We ran N12 on Cs3OI [Pm-3m] (using the Rb3OI cell parameters) (remark: without LO-TO splitting) and found that its top zone-centre optical mode is 117 1/cm.
When magnesium niobate (MgNb2O6) [Amm2] is calculated with MACE-MPA-0 (machine-learned potential) (remark: without LO-TO splitting), the top zone-centre optical mode is 917 1/cm. Measurements on MgNb2O6 (Pbcn) find a highest zone-centre phonon of 906.8 cm⁻¹ (powder, doped, Raman).
When CrB-type scandium monosilicide (under an applied pressure of 7.5 GPa) is calculated with PBEsol (remark: without LO-TO splitting), the top zone-centre optical mode is 438 1/cm.
We ran PET-OMat-S (machine-learned potential) on Cu4Ni2Sn3Sb3 [R32] (+1% (11-20) biaxial strain) (remark: without LO-TO splitting) and found that its top zone-centre optical mode is 223 1/cm.